Calculated properties

Compound  Symmetry  Functional  Calculated band gap [eV]  experimental value
MgTe2O5  Pbcn  HSE06  3.34  -
(SF6)7(PF6)  Im-3m  HSE06  0.00  -
Na2Mg(SO3)2·2H2O  P-1  HSE06  6.66  -
Ca2BeAsP  C2/m  HSE06  1.32  -
Y4HfN5  I4/m  r2SCAN+rVV10  0.00  -
CsYSe4  P4/nbm  DD-RSH-CAM with spin-orbit coupling  1.65  -
Ba3La4O9  Cc  HSE06  5.14  -
BaSrZrSnO6  F-43m  HSE06  6.02  -
AgCuCdSiS4  Pc  DD-r2SCANH with spin-orbit coupling  2.48  -
Sb2O2(SO3)  Aem2  HSE06  3.83  -
Ca3Ti2O7  Cmc21  r2SCAN+rVV10  2.90  band gap = 3.94 eV (single crystal, 300 K, optical absorption)
Bi3B5O12  Pnma  HSE06  4.70  -
Y15ScAu16  Fm-3m  PBEsol  0.00  -
Tl2Ag2GeTe4  Ibam  HSE06  0.31  -
Ca2Ti2O5Cl2  I4/mmm  HSE06  3.69  -
titanium oxide sulfate  Pnma  HSE06  3.77  -